Simulation summary

Q: What does sX-LDA give for a (10-10) surface slab of RhNaRb2Br6 (slab thickness of about 13 Å, surface indexed in the ordered cell)?
A: The calculated band gap is 3.03 eV.

Task: estimate the r2SCAN result for a neutral Zr vacancy (10-fold site) in ZrSb (Cmcm) (36-atom cell).
Answer: average outward movement of the atoms coordinating the defect site 0.008 Å and largest displacement magnitude among host-lattice atoms 0.161 Å

Q: What does r2SCAN give for Eu2Mg4SiGe3 (Amm2)?
A: The calculated band gap is 0.00 eV.

Q: What does HSE06 give for the orthorhombic IrCs2OCl5 (001) surface (Cmcm) (slab thickness = 8.6 Å)?
A: The net spin moment is 0.22 μB/atom.

Q: What does r2SCAN give for trigonal Cd2Mg2S3Se (P3m1)?
A: The a is 4.135 Å and the cell length c is 13.44 Å.

Q: What does r2SCAN give for Mn substituting for Fe in Cs2RbFeF6 (Fm-3m) (1 in 4) (remark: doubtful: it includes the strain energy of another functional's geometry)?
A: The substitution energy is -0.80 eV.

Task: estimate the MACE-MPA-0 (machine-learned potential) result for monoclinic Zr6C3O2 (C2/m).
Answer: volume 13.9 Å³ per atom

Q: What does MS0 give for monoclinic MoTaS3Te (P2/m) (remark: doubtful: it includes the strain energy of another functional's geometry)?
A: The enthalpy of formation is -0.75 eV/atom.

Task: estimate the HSE06 result for neutral interstitial Ti (Ti_i) in trigonal TiLiRb2Cl6 (P-3m1) (30 atoms per supercell, pure elements as reference) (remark: doubtful: it includes the strain energy of another functional's geometry).
Answer: formation enthalpy 1.36 eV

Q: What does LDA give for an I-on-Se substitution (I_Se) (site 1 of 2) in triclinic Pb7S2Se3Te2 (P-1) (site fraction 1/6)?
A: The substitution energy is 0.12 eV.

Q: What does PBEsol give for EuB6 (Pm-3m)?
A: The a is 4.126 Å.
When it is measured, a = 4.178 Å (cubic, CsCl type).

Task: estimate the r2SCAN result for a Sr-on-Ca substitution (Sr_Ca) (8-fold site) in triclinic Zn3RhCa3 (P-1) (site fraction 1/12).
Answer: density of electronic states g(E) within roughly 0.4 eV on either side of the Fermi level 0.562 states/eV per atom

Q: What does PBEsol give for β-V2Cu3O8 (remark: not the ground state; doubtful: the moment doesn't fit the electron count, so bands are partly filled on this k-mesh)?
A: The density of electronic states g(E) within roughly 0.4 eV on either side of the Fermi level is 0.276 states/eV per atom, the DOS spin polarization near EF is -24.52 % and the largest local spin magnetic moment μ_spin is 0.551 Bohr magnetons.

Task: estimate the HSE06 result for the (100) surface of Nb2WTiO8 (Cmmm) (10.2 Å film).
Answer: calculated band gap 0.00 eV

Task: estimate the r2SCAN result for the layered RhLiO2 (11-20) surface (R-3m) (slab thickness = 9.1 Å) (remark: doubtful: the gap is so narrow that the bands may be crossed or inverted).
Answer: calculated band gap 0.12 eV

Task: estimate the SevenNet-l3i5 (machine-learned potential) result for the (100) surface of Mn3Ga2Al2 (C2/m) (4.0 Å film).
Answer: surface energy γ 1.26 J m-2

Task: estimate the PBEsol result for neutral interstitial B (B_i) in monoclinic Rh4Mg8Ca (C2/m) (26-atom simulation cell).
Answer: density of electronic states g(E) within roughly 0.4 eV on either side of the Fermi level 0.460 states/eV per atom

Q: What does r2SCAN give for the L12 Pd3V (111) surface (slab thickness = 4.4 Å)?
A: The surface energy γ is 1.58 J m-2.

Task: estimate the LDA result for the cubic SnO2 (001) surface (Fd-3m) (slab thickness = 4.5 Å).
Answer: electron affinity 5.20 eV
As measured, SnO2 (P42/mnm) has an electron affinity of 4.8 eV.

Q: What does r2SCAN give for a Mn-on-Cu substitution (Mn_Cu) (site 3 of 3) in orthorhombic ZnCu5Pt2 (Pbam) (site fraction 1/20)?
A: The density of electronic states g(E) within roughly 0.4 eV on either side of the Fermi level is 0.235 states/eV per atom, the DOS spin polarization near EF is -5.64 %, the total spin magnetic moment of the cell is 4.55 Bohr magnetons and the largest local spin magnetic moment μ_spin is 3.978 Bohr magnetons.

Q: What does PET-OMat-S (machine-learned potential) give for a Sb-on-As substitution (Sb_As) in cubic U3As4 (I-43d) (site fraction 1/16)?
A: The substitution energy is 1.07 eV.

Task: estimate the WC result for orthorhombic ZnCu2GeSe4 (Fmm2).
Answer: calculated band gap 0.00 eV
As measured, ZnCu2GeSe4 (I-4) has a band gap of 1.38 eV (powder, diffuse reflectance).

Q: What does PBEsol give for a (001) surface slab of BiAuO2 (ca. 12 Å thick, in the ordered crystal's own setting, outermost Bi sites occupied by Y)?
A: The ionisation energy is 4.43 eV.

Q: What does WC give for the tetragonal Cs2TeCl4Br2 (101) surface (I4/mmm) (slab thickness = 12.2 Å)?
A: The ionisation energy is 5.99 eV.